VASP (PBEsol with hybrid band edges) gives GaP, doped with 10^17.05 cm⁻³ Be, grown at 700 °C with anion share 0.2 and 10^−2 bar of hydrogen, annealed at 500 °C a log10 of the p-type carrier density in 1/cm³ of 17.03, a base-10 logarithm of the compensating charge per cubic centimeter of 12.04 and a supersaturation Δμ of -0.646 eV. r²SCAN predicts that BaSm2PtO5 (P4/mbm) has a mass density of 8.96 g/cm3 and an E_hull (compound itself excluded from the hull) of -33 meV per atom. GGA-PBE predicts that the (110) surface of Li-Pt-Ga compound LiPt2Ga (Fm-3m, #225) has a surface formation energy of 1.03 J m⁻². r2SCAN+rVV10 predicts that the Li-Sc-Ru compound LiSc2Ru (Fm-3m, #225) has a magnetic moment per atom of 0.00 Bohr magnetons per atom. HSE06 gives TlAlF6 (thallium aluminum fluoride) (P21/c, #14) a calculated energy band gap of 5.39 eV. ΔSCF with r2SCAN predicts that strained hBN:C,Be [ε = (+1, +2)%, C_B at (-1,0), (0,0), (1,0), (1,1), C_N at (-1,-1), (0,-1), (1,0) and Be_B at (0,1)] has a ΔE (ground state → triplet) of 2.47 eV. r²SCAN gives CsMoO2(PO4) (Fddd, #70) a volume per atom of 15.8 Å^3/atom. In experiments on it, the volume is 15.39 Å³/atom (diffraction). r2SCAN0 with 22% exact exchange gives AcScO3 (Pnma) (share: 22) an Eg (r2SCAN0, 22% HF exchange) of 6.65 eV. Our DFT code (r2SCAN) predicts that SnSe, doped with 10^20.03 cm⁻³ Na, grown at 575 °C with anion share 1 (remark: in holes, at the solubility limit) has a log10 of the maximum achievable doping in cm⁻³ of 20.51. Our DFT code (PBEsol) predicts that HfO2: polar orthorhombic HfO2 with 3 O removed, in charge state +2, structure 8364a6 has an energy difference ΔE with respect to the starting configuration of 0.49 eV. GGA-PBE predicts that ScGa (Cmcm) has a formation energy from the elements of -0.60 eV atom⁻¹. a learned potential, on slabs that it relaxed and DFT didn't predicts that LuYO2Cl2 (P4mm, #99) (face: (0 0 1)) has a mean surface energy γ of the equilibrium morphology (slabs relaxed by ML force field, not by DFT) of 0.60 J m⁻², a fractional contribution of the dominant facet family to the Wulff surface area, using MLFF-relaxed rather than DFT-relaxed slabs of 46 %, a flatness of the Wulff polyhedron based on surface slabs relaxed only with a machine-learned force field of 3.26, an equilibrium morphology elongation (slabs optimised with an ML potential, not with DFT) of 1, a Wulff shape sphericity (MLIP-relaxed slabs, no DFT relaxation) of 0.76 and a Wulff area fraction of {001} from slabs relaxed with a machine-learned potential and not with DFT of 46 %.